compound	space group	system	theory	remark	CBM depth below vacuum [eV]	measured
PbCl2-type barium chloride	-	(001) face, film thickness 14.0 Å	rev-vdW-DF2	-	1.94	-
wurtzite indium antimonide	P6_3mc	(10-10) face, film thickness 8.0 Å	r2SCAN	-	3.84	InSb (F-43m): electron affinity 4.59 eV (300 K)
rhombohedral antimony selenide	-	sheet, N = 3 layers	PBE+D3(BJ)	-	4.92	Sb2Se3 (Pnma): electron affinity 4.15 eV
InAs	-	(110) film, about 9 Å thick, with Sb for the outermost As	r2SCAN+D3(BJ)	-	3.85	-
Ga2TeSe	P-3m1	sheet, N = 3 layers	PBE+D3(BJ)	doubtful	4.35	-
TiSSe	-	sheet	LDA	doubtful	6.09	-
Ga2PSb	-	(11-20) film, ≈8-Å-thick layer	PBE	-	3.87	-
Li2GeWO6	R-3	(11-20) face, film thickness 7.6 Å	PBE	-	5.31	-
hafnium titanate	Pmn2_1	(100) face, film thickness 7.8 Å	vdW-DF-cx	-	3.56	-
α-germanium selenide	-	sheet, N = 3 layers	PBEsol	-	3.70	GeSe (Pnma): electron affinity 4.27 eV (ionisation energy less the band gap)
lithium fluoride	-	(001) face, film thickness 22.0 Å	PBEsol	-	0.72	LiF (Fm-3m): electron affinity 1 eV (nanostructure, 15 nm nanocrystalline film on Si(001), not epitaxial, (e)
KNaGeF6	F-43m	(110) face, film thickness 8.8 Å	revPBE+D3(BJ)	-	2.94	-
TiCoBi	F-43m	(110) face, film thickness 6.3 Å	PBEsol	-	4.16	-
GaAl2PAs2	P3m1	(11-20) face, film thickness 7.9 Å	r2SCAN	-	4.19	-
tungsten disulfide	P6_3/mmc	sheet, thickness 1 layer	PBE	-	3.77	WS2 (R3m): electron affinity 3.62 eV (film, 1 layer, inverse photoemission with UPS)
zirconium disulfide	P2_1/c	(001) face, film thickness 12.4 Å	HSE06@PBE	-	3.91	-
MoSeTe	R3m	sheet, N = 3 layers	LDA	doubtful	5.60	-
GeSiO4	I4_1md	(110) face, film thickness 4.3 Å	PBE	-	5.43	-
Cd2AsPSe6	R3	sheet, N = 4 layers	rVV10	doubtful	5.19	-
AsSbSTe2	R3m	sheet, thickness 1 layer	PBE+D3(BJ)	-	4.01	-
CaCdGeP2	P6_3mc	(11-20) face, film thickness 4.0 Å	r2SCAN	-	3.86	-
GeSiN2O	Cc	(010) face, film thickness 11.3 Å	PBE0@PBE	-	3.25	-
β-gallium oxide	-	(100) face, film thickness 18.2 Å	WC	-	5.42	electron affinity 4 eV (single crystal, (100) face, photoemission spectroscopy)
AlN	Fm-3m	(001) surface, 18.2 Å film	PBEsol	-	1.37	AlN (P63mc): electron affinity 1.9 eV